First-principles data

1. TaHfN (P4/nmm): DFT-PBE volume per atom 14.6 Å^3/atom
2. RuPdNi2Ge4 (Pm, no. 6), biaxial ε∥ = +1%, (001) plane: DFT-PBEsol volume per atom 14.3 Å^3/atom
3. Cd2Zn2S3Se (P3m1, no. 156): rev-vdW-DF2 volume per atom 23.8 Å^3/atom
4. Li3CrS4 (P-43m): DFT-PBEsol volume per atom 25.0 Å^3/atom
5. Hf5Si3 (P6_3/mcm, no. 193): MACE-MPA-0 (machine-learned potential) volume per atom 18.3 Å^3/atom
6. Cs3TiF7 (P4/mbm, no. 127), biaxial ε∥ = +1.2%, (001) plane: PET-MAD-S 1.6 (machine-learned potential) volume per atom 20.4 Å^3/atom [measured: unstrained Cs3TiF7 (P4/mbm): volume = 20.60 Å³/atom (diffraction)]
7. Ge2BiSb3Te8 (Pm, no. 6): rev-vdW-DF2 volume per atom 31.6 Å^3/atom
8. TiO2 (P3121): DFT-PBE volume per atom 20.1 Å^3/atom [measured: TiO2 (P42/mnm): volume = 10.39 Å³/atom (300 K, diffraction)]
9. Co3Mn (Pm-3m, no. 221), biaxial ε∥ = -0.5%, (001) plane: DFT-PBEsol (remark: doubtful) volume per atom 10.0 Å^3/atom
10. Mg4Zr2SiGeN8 (P1, no. 1): SevenNet-l3i5 (machine-learned potential) volume per atom 13.1 Å^3/atom
11. MgZn3Te4 (Pm): DFT-PBEsol volume per atom 29.3 Å^3/atom
12. bcc W: DFT (LDA) volume per atom 15.4 Å^3/atom [measured: volume = 15.85 Å³/atom (298 K, diffraction)]
13. zinc-blende CdTe (F-43m, no. 216): Stillinger-Weber (force field) volume per atom 34.4 Å^3/atom [measured: volume = 34.01 Å³/atom (diffraction)]
14. InAlN2 (Pna2_1, no. 33), +1% axial strain in the [010] direction: DFT-PBE volume per atom 13.1 Å^3/atom
15. Ta3NbSe10 (Pmm2, no. 25): DFT-r2SCAN volume per atom 26.2 Å^3/atom
16. Ba2ZrTiO6 (P4mm, no. 99), relaxed from P4mm: rigid-ion Morse (force field) (remark: doubtful) volume per atom 13.8 Å^3/atom